Measurements on unstrained AuIn2 (C1 (fluorite or antifluorite type), Fm-3m) find a = 6.5 Å. Measurements on unstrained AuIn2 (Fm-3m) find a density of 10.3 g/cm³. Within r2SCAN, blue gold (AuIn$_{2}$) (under uniaxial strain of -0.8% in the [111] direction) is found to have a lattice constant a of 6.572 Å, a ρ of 9.984 g/cc, an average nearest-neighbor distance of 2.837 Å, a min. Au–1NN distance of 2.837 Å, a distance from Au to its farthest first-shell neighbor of 2.849 Å and a mean strain normal to the load axis of 0.319 %.

When unstrained SnS (herzenbergite, Pnma) is measured, the density is 5.197 g/cm³ (calculated from cell, X-ray). SnS [No. 156] (under biaxial strain of -0.75% in the (0001) plane) was studied in r2SCAN+rVV10, where its lattice constant a equals 3.725 Å, its ρ equals 4.555 g/cc, its average nearest-neighbor distance equals 2.609 Å, its min. Sn–1NN distance equals 2.609 Å, its distance from Sn to its farthest first-shell neighbor equals 2.609 Å and its out-of-plane strain ε$_{⊥}$ for the (0001) orientation equals 0.888 %.

Sc2O3 [C2/m] was studied in r2SCAN (remark: doubtful: two programs disagree under PBEsol), where its lattice constant a equals 11.82 Å.

Measurements on BiTeI (P3m1) find a = 4.339 Å and a density of 6.91 g/cm³. Within r2SCAN+D3(BJ), BiTeI [No. 156] is found to have a lattice constant a of 4.365 Å, a cell parameter along the c axis of 7.011 Å, a ρ of 6.655 g/cc, an average nearest-neighbor distance of 3.118 Å and an average distance from Bi to its 6 nearest neighbors of 3.158 Å.

Within r2SCAN, In$_{2}$AlP$_{3}$ [No. 164] is found to have a lattice constant a of 3.782 Å, a cell parameter along the c axis of 9.282 Å, a ρ of 5.048 g/cc, an average nearest-neighbor distance of 2.641 Å, a min. Al–1NN distance of 2.567 Å and a distance from Al to its farthest first-shell neighbor of 2.567 Å.

Ru$_{2}$CuPtO$_{8}$ [No. 71] (under biaxial strain of -1% in the (100) plane) was studied in r2SCAN, where its lattice constant a equals 6.285 Å, its cell length b equals 6.211 Å, its cell parameter along the c axis equals 6.320 Å, its ρ equals 7.926 g/cc, its average nearest-neighbor distance equals 1.907 Å and its min. O–1NN distance equals 1.859 Å.

ordered AlAs$_{0.5}$Sb$_{0.5}$ [No. 160] was studied in r2SCAN, where its lattice constant a equals 4.192 Å, its cell parameter along the c axis equals 20.60 Å, its ρ equals 3.983 g/cc, its average nearest-neighbor distance equals 2.519 Å, its min. Sb–1NN distance equals 2.615 Å and its distance from Sb to its farthest first-shell neighbor equals 2.667 Å.

TiAg$_{3}$ [No. 194] was studied in r2SCAN, where its lattice constant a equals 5.840 Å, its cell parameter along the c axis equals 4.680 Å, its ρ equals 8.924 g/cc, its average nearest-neighbor distance equals 2.883 Å and its average distance from Ag to its 12 nearest neighbors equals 2.902 Å.

Ta$_{4}$N$_{3}$ [No. 139] (under uniaxial strain of +1.6% in the [001] direction) was studied in r2SCAN, where its lattice constant a equals 4.367 Å, its cell parameter along the c axis equals 8.714 Å, its ρ equals 15.31 g/cc, its average nearest-neighbor distance equals 2.182 Å, its min. Ta–1NN distance equals 2.179 Å and its distance from Ta to its farthest first-shell neighbor equals 2.341 Å.

Within r2SCAN, ordered MgS$_{0.2}$Se$_{0.8}$ [No. 71] is found to have a lattice constant a of 3.830 Å, a cell length b of 5.423 Å, a cell parameter along the c axis of 19.17 Å, a ρ of 3.917 g/cc and an average nearest-neighbor distance of 2.685 Å.

As measured, FeAs2 (Pnnm) has a = 5.301, b = 5.986, c = 2.882 Å (diffraction, on the paper's own axes). As measured, FeAs2 (loellingite, Pnnm) at ambient pressure has a density of 7.4 g/cm³. FeAs2 [Pnnm] (at 8 GPa) was studied in r2SCAN, where its lattice constant a equals 5.188 Å, its cell length b equals 5.874 Å, its cell parameter along the c axis equals 2.813 Å, its ρ equals 7.970 g/cc, its average nearest-neighbor distance equals 2.319 Å and its min. Fe–1NN distance equals 2.319 Å.

BaPdCdGa [R3m] (-2% uniaxial strain along [0001]) was studied in r2SCAN, where its lattice constant a equals 4.576 Å, its cell parameter along the c axis equals 17.37 Å, its ρ equals 6.735 g/cc, its average nearest-neighbor distance equals 2.869 Å, its min. Cd–1NN distance equals 2.816 Å and its distance from Cd to its farthest first-shell neighbor equals 2.835 Å.

N$_{2}$H$_{8}$AtCl [No. 216] (under an applied pressure of 3 GPa) was studied in r2SCAN, where its lattice constant a equals 8.047 Å, its ρ equals 3.589 g/cc, its average nearest-neighbor distance equals 1.268 Å, its min. H–1NN distance equals 1.031 Å, its distance from H to its farthest first-shell neighbor equals 1.032 Å and its volume change equals -11.38 %.

ordered Mg$_{0.4}$Cd$_{0.6}$S$_{0.6}$Te$_{0.4}$ [No. 160] was studied in HSE06, where its lattice constant a equals 4.300 Å, its cell parameter along the c axis equals 52.96 Å, its ρ equals 4.331 g/cc, its average nearest-neighbor distance equals 2.572 Å, its min. S–1NN distance equals 2.447 Å and its distance from S to its farthest first-shell neighbor equals 2.598 Å.

Within r2SCAN, BaRh2GeAs [Fmm2] is found to have a lattice constant a of 5.790 Å, a cell length b of 5.792 Å, a ρ of 7.530 g/cc, an average nearest-neighbor distance of 2.634 Å and an average distance from As to its 4 nearest neighbors of 2.428 Å.

As measured, Sr2CuO3 (Immm) has a = 3.496 Å (X-ray powder diffraction, on the paper's own axes). Within r2SCAN, Sr$_{2}$CuO$_{3}$ [No. 71] (under biaxial strain of +1.2% in the (001) plane) is found to have a lattice constant a of 3.552 Å, a cell length b of 3.976 Å, a cell parameter along the c axis of 12.49 Å, a ρ of 5.397 g/cc, an average nearest-neighbor distance of 2.124 Å and a min. O–1NN distance of 1.926 Å.

Within r2SCAN, ordered Sn$_{0.125}$Ge$_{0.75}$Si$_{0.125}$ [No. 82] (under biaxial strain of +1% in the (001) plane) is found to have a lattice constant a of 5.812 Å, a cell parameter along the c axis of 11.41 Å, a ρ of 5.019 g/cc, an average nearest-neighbor distance of 2.470 Å, a min. Ge–1NN distance of 2.437 Å and a distance from Ge to its farthest first-shell neighbor of 2.621 Å.

InAl3N4 [P3m1] (+1% uniaxial strain along [0001]) was studied in r2SCAN, where its lattice constant a equals 3.196 Å, its cell parameter along the c axis equals 10.57 Å, its ρ equals 4.472 g/cc, its average nearest-neighbor distance equals 1.916 Å, its min. N–1NN distance equals 1.873 Å and its distance from N to its farthest first-shell neighbor equals 2.073 Å.

InAlPAs [R3m] (at 2 GPa) was studied in r2SCAN, where its lattice constant a equals 4.060 Å, its cell parameter along the c axis equals 19.85 Å, its ρ equals 4.355 g/cc, its average nearest-neighbor distance equals 2.413 Å, its min. P–1NN distance equals 2.338 Å and its distance from P to its farthest first-shell neighbor equals 2.511 Å.

ordered CdSe$_{0.5}$Te$_{0.5}$ [No. 115] (under uniaxial strain of -2.25% in the [001] direction) was studied in r2SCAN, where its lattice constant a equals 4.539 Å, its cell parameter along the c axis equals 6.184 Å, its ρ equals 5.623 g/cc, its average nearest-neighbor distance equals 2.716 Å, its min. Te–1NN distance equals 2.811 Å and its distance from Te to its farthest first-shell neighbor equals 2.811 Å.

Al5Si [P-62m] was studied in r2SCAN, where its lattice constant a equals 4.843 Å, its cell parameter along the c axis equals 4.606 Å, its ρ equals 2.893 g/cc and its average nearest-neighbor distance equals 2.784 Å.

ordered Sn$_{0.5}$Ge$_{0.5}$ [No. 51] was studied in r2SCAN, where its lattice constant a equals 4.313 Å, its cell length b equals 4.336 Å, its cell parameter along the c axis equals 6.171 Å, its ρ equals 5.506 g/cc, its average nearest-neighbor distance equals 2.599 Å and its min. Sn–1NN distance equals 2.654 Å.

As measured, AlN (Fm-3m) at ambient pressure has a = 4.045 Å (powder). As measured, AlN (phase not stated) at ambient pressure has a density of 3.26 g/cm³ (298 K, hexagonal). Within r2SCAN, B1 AlN (under an applied pressure of 20 GPa) is found to have a lattice constant a of 3.949 Å, a ρ of 4.420 g/cc, an average nearest-neighbor distance of 1.975 Å, a min. Al–1NN distance of 1.975 Å, a distance from Al to its farthest first-shell neighbor of 1.975 Å and a volume change of -6.151 %.

Within r2SCAN, MgCd3Hg2Te6 [P3m1] (+2.4% uniaxial strain along [1-100]) is found to have a lattice constant a of 4.699 Å, a cell parameter along the c axis of 22.61 Å, a ρ of 5.974 g/cc, an average nearest-neighbor distance of 2.836 Å, a min. Hg–1NN distance of 2.845 Å and a distance from Hg to its farthest first-shell neighbor of 2.863 Å.

MoB$_{3}$ [No. 166] was studied in r2SCAN, where its lattice constant a equals 5.206 Å, its cell parameter along the c axis equals 9.350 Å, its ρ equals 5.829 g/cc and its average nearest-neighbor distance equals 1.871 Å.

ordered Cd$_{0.75}$Hg$_{0.25}$SbAs [No. 160] (under biaxial strain of +3% in the (0001) plane) was studied in r2SCAN, where its lattice constant a equals 8.055 Å, its cell parameter along the c axis equals 17.11 Å, its ρ equals 6.866 g/cc, its average nearest-neighbor distance equals 2.855 Å, its min. Cd–1NN distance equals 2.960 Å and its distance from Cd to its farthest first-shell neighbor equals 3.270 Å.

YInSe$_{2}$ [No. 166] was studied in PBEsol, where its lattice constant a equals 4.062 Å, its cell parameter along the c axis equals 22.80 Å, its ρ equals 5.529 g/cc and its average nearest-neighbor distance equals 2.938 Å.

YNiAuZn [No. 160] (under biaxial strain of +0.75% in the (0001) plane) was studied in r2SCAN, where its lattice constant a equals 4.309 Å, its cell parameter along the c axis equals 13.74 Å, its ρ equals 9.245 g/cc, its average nearest-neighbor distance equals 2.618 Å, its min. Ni–1NN distance equals 2.496 Å and its distance from Ni to its farthest first-shell neighbor equals 3.048 Å.

Pb$_{6}$S$_{5}$ [No. 12] (under biaxial strain of -1% in the (001) plane) was studied in r2SCAN, where its lattice constant a equals 7.109 Å, its cell length b equals 12.33 Å, its cell parameter along the c axis equals 7.318 Å, its ρ equals 7.682 g/cc, its average nearest-neighbor distance equals 2.938 Å and its min. S–1NN distance equals 2.931 Å.

HfCuZn [No. 187] was studied in PBEsol, where its lattice constant a equals 4.277 Å, its cell parameter along the c axis equals 2.892 Å, its ρ equals 11.14 g/cc and its average nearest-neighbor distance equals 2.600 Å.

Within HSE06, MgAgGaSe$_{3}$ [No. 8] is found to have a lattice constant a of 4.087 Å, a cell length b of 6.049 Å, a cell parameter along the c axis of 7.203 Å, a ρ of 4.738 g/cc, an average nearest-neighbor distance of 2.470 Å and an average distance from Se to its 4 nearest neighbors of 2.558 Å.

Within r2SCAN, Ti$_{3}$Pt$_{2}$Ga [No. 123] is found to have a lattice constant a of 2.808 Å, a cell parameter along the c axis of 11.66 Å, a ρ of 10.89 g/cc and an average nearest-neighbor distance of 2.774 Å.